[r²SCAN] Cd4SSe3 (Pmm2), P substituting for S, 1 in 4: lattice parameter a = 4.296 Å, length of lattice vector b = 8.581 Å, cell parameter along the c axis = 6.059 Å, ⟨d⟩ from the doped site to its 4 NNs = 2.504 Å, volume change per atom = -0.042 %
[r²SCAN] AuBa (Pnma): volume per atom = 33.5 Å^3/atom [experiment: volume = 32.83 Å³/atom (diffraction)]
[HSE06] VAgK2S4 (010) (Fddd), 16.1 Å thick film: IP = 5.38 eV
[r²SCAN] SrInAlGe2 (P3m1), (11-20) surface, 8.7 Å film: conduction band minimum below the vacuum level = 3.50 eV
[LDA] Al2CuRu (Fm-3m), Cd atom occupying an Al lattice site (Cd_Al), 1 in every 16 substituted: ΔE_sub = 1.67 eV
[r²SCAN] Re3P4 (P-1): lattice parameter a = 3.032 Å, length of lattice vector b = 6.039 Å, cell parameter along the c axis = 6.279 Å
[r²SCAN] AuAg2In (I4/mmm), (100) surface, 4.1 Å film (remark: doubtful): average DOS within approximately ±0.2 eV of the Fermi level = 0.231 states/eV per atom
[r²SCAN] NbLu2LaO7 (Cmcm) (remark: doubtful: the cell isn't fully relaxed): ΔEf = -3.66 eV/atom
[PET-MAD-S 1.6 (machine-learned potential)] La2Pd4AgSb3 (C222), As substituting for Sb (5-fold site), 1 in 9: ΔE_sub = -0.20 eV
[r²SCAN] GaMg3Ca2 (R-3m), Zn atom occupying a Ga lattice site (Zn_Ga), 1 in every 4 substituted: average DOS within approximately ±0.4 eV of the Fermi level = 0.560 states/eV per atom
[mBEEF] YScInN3 (P2/m), neutral Y vacancy, 24-atom cell, from the pure elements (remark: doubtful: it includes the strain energy of another functional's geometry): formation energy E_f = 9.03 eV
[MS1] Si7GeSn6 (Imm2), neutral Sn-on-Si antisite (Sn_Si) (site 5 of 7), relative to the pure elements, supercell of 28 atoms (remark: doubtful: it includes the strain energy of another functional's geometry): formation energy E_f = 0.03 eV
[optB88-vdW] Zn3Mg5 (C2/m), Sn atom occupying a Zn lattice site (Sn_Zn) (next to 8 Mg and 4 Zn), 1 in every 12 substituted: average DOS within approximately ±0.4 eV of the Fermi level = 0.330 states/eV per atom
[r²SCAN] InAuPd4 (C2/m): average DOS within approximately ±0.2 eV of the Fermi level = 0.406 states/eV per atom
[r²SCAN] PtKF6 (11-20) (R-3m), 7.6 Å thick film: work function φ = 8.65 eV
[SG4] FrICl2 (R-3m): theoretical energy gap = 2.30 eV